formula, symmetry, system, experiment, functional, remark, result
hexagonal TaCdSe2, P-6m2, -, -, r2SCAN, without LO-TO splitting, top optical phonon 274 cm⁻¹
Mg6N2PSb, P4/mmm, -1.2% uniaxial strain along [110], -, PBEsol, -, mean transverse strain 0.220 %
rhombohedral Ni2AgAl2, R-3m, -, -, PET-OMat-S (machine-learned potential), -, lowest optical phonon at the zone centre (negative if imaginary) 57.77 cm⁻¹
L12 TiPt3, -, under biaxial strain of -2.4% in the (001) plane, -, MEAM (force field), -, "energy relative to the unstrained cell 16.68 meV/atom; mean in-plane stress, positive in tension -7.681 GPa"
orthorhombic ordered SnHf0.5Ti0.5O3, Amm2, -, -, SevenNet-l3i5 (machine-learned potential), -, lowest optical phonon at the zone centre (negative if imaginary) -93.28 cm⁻¹
monoclinic HfZr2TaTe8, P2/m, -, -, PBE+D3(BJ), -, density 7.866 g/cm³; mean distance to the nearest neighbour 2.849 Å; lattice constant a 6.610 Å; lattice constant b 3.805 Å; lattice constant c 13.11 Å; β of the conventional cell 90.06 °
tetragonal Al2GaAs3, I-4m2, under biaxial strain of +2% in the (110) plane, -, SevenNet-l3i5 (machine-learned potential), without LO-TO splitting, top optical phonon 361 cm⁻¹
rhombohedral ordered Zr0.5Hf0.5S2, R-3m, lattice parameters set to ZrTiS4 values, -, r2SCAN, -, density of states within about 0.2 eV of the Fermi level 0.104 states/eV per atom
tetragonal TaTiN2, P4/mmm, "+2.4% (001) biaxial strain, out-of-plane dimension fixed", -, CHGNet 0.3.0 (machine-learned potential), without LO-TO splitting, top optical phonon 310 cm⁻¹
Hg3AsSe4I, P63mc, at 3 GPa, -, PET-MAD-S 1.6+D3(BJ) (machine-learned potential), -, volume 26.2 Å³ per atom
orthorhombic FeCoPt2, Pmmm, -, -, WC, -, density of states within about 0.2 eV of the Fermi level 1.815 states/eV per atom; mean Fermi velocity 2.239 10⁵ m/s; spin polarisation near the Fermi level -3.55 %; largest spin moment on one atom 1.829 μB
R8 germanium, -, at 2.5 GPa, "Ge (Fd-3m) at ambient pressure: volume = 22.64 Å³/atom (298 K, diffraction)", Tersoff (force field), doubtful: it relaxed to a cell whose proportions differ from the given one's by over 8%, volume 20.0 Å³ per atom
M'-type yttrium tantalate, -, under biaxial strain of -2.25% in the (001) plane, -, GLLB-SC, -, hole mass (harmonic mean over directions) 2.135 m_e
cubic Mn (manganese metal), Fm-3m, -, -, LDA, -, density of states within about 0.2 eV of the Fermi level 1.439 states/eV per atom; mean Fermi velocity 4.189 10⁵ m/s
cubic In (indium), Fm-3m, -, In (I4/mmm): volume = 26.02 Å³/atom (diffraction), RPBE, -, volume 28.5 Å³ per atom
trigonal ordered W0.5Mo0.5S1.25Se0.75, P3m1, under biaxial strain of -3% in the (0001) plane, -, GFN1-xTB (tight binding), doubtful: it relaxed to a cell whose proportions differ from the given one's by over 8%, volume 17.0 Å³ per atom
YNbO4, I-4m2, +1% uniaxial strain along [110], -, PBEsol, doubtful, mean electron mass 0.46 electron masses
trigonal ordered Al0.5In0.5CuO2, P-3m1, under biaxial strain of -1.6% in the (0001) plane, -, MACE-MPA-0+D3(BJ) (machine-learned potential), -, "energy relative to the unstrained cell 4.332 meV/atom; mean in-plane stress, positive in tension -3.755 GPa"
orthorhombic W2PtNi, Pmmm, under biaxial strain of +1.5% in the (001) plane, -, r2SCAN, without LO-TO splitting, top optical phonon 230 cm⁻¹
ZrO2, P42/nmc, +1.5% uniaxial strain along [001], "unstrained ZrO2 (tetragonal, P42/nmc): highest zone-centre phonon = 648 cm⁻¹ (powder, Raman spectroscopy)", rigid-ion Morse (force field), doubtful: this method may have relaxed the cell to another structure than the given one; without LO-TO splitting, top optical phonon 717 cm⁻¹
Mg4CdCuO6, P2/m, -, -, PET-OMat-S (machine-learned potential), -, bulk modulus 135 GPa
monoclinic InAlO3, C2/m, -, -, PBEsol, -, mean electron mass 0.25 electron masses
SnCuBi4Te8, -, ultrathin sheet, -, PBEsol+D3(BJ), -, density of states within about 0.2 eV of the Fermi level 0.336 states/eV per atom
tetragonal TaO2F (tantalum dioxyfluoride), P42/mmc, -, "TaO2F (Pm-3m): optical gap = 4.1 eV (powder, diffuse reflectance)", HSE06@PBE, -, theoretical band gap 3.93 eV
ordered GaSe0.5S0.5, -, "ultrathin sheet, +4.5% equibiaxial in-plane strain", -, HSE06@PBE, doubtful, electron affinity 4.06 eV
monoclinic ordered PtGe0.25Si0.75, Pm, -, -, PBE+rVV10L, -, density of states within about 0.2 eV of the Fermi level 0.231 states/eV per atom
delta-Ni2Al3, P-3m1, -, -, PET-OMat-S (machine-learned potential), without LO-TO splitting, top optical phonon 376 cm⁻¹
Ge2SbScSe5, -, "ultrathin sheet, +1% equibiaxial in-plane strain", -, PBEsol, -, mean distance to the nearest neighbour 2.736 Å; height between the outermost atoms 12.84 Å; shortest distance from Se to its first shell of neighbours 2.609 Å; longest distance from Se to its first shell of neighbours 2.979 Å
trigonal MnSnNP, P3m1, -0.5% axial strain in the [1-100] direction, -, PBEsol, -, "density of states within about 0.2 eV of the Fermi level 0.509 states/eV per atom; mean Fermi velocity 3.080 10⁵ m/s; spin polarisation near the Fermi level -25.44 %; largest spin moment on one atom 1.988 μB; energy relative to the unstrained cell 0.108 meV/atom; uniaxial stress, positive in tension -0.495 GPa"
AuFeOTe, Cmme, -, -, r2SCAN, -, net moment 0.00 μB per atom
orthorhombic ordered In0.2Ga0.6Al0.2As, Imm2, "ordering with Imm2 symmetry, 40% of pairs unlike", -, PBEsol, -, lattice constant a 4.063 Å; lattice constant b 4.063 Å; lattice constant c 28.82 Å; density 5.065 g/cm³; mean distance to the nearest neighbour 2.476 Å
MoWS3Se, Pm, -, -, LDA, doubtful: it includes the strain energy of another functional's geometry, energy of formation -0.99 eV per atom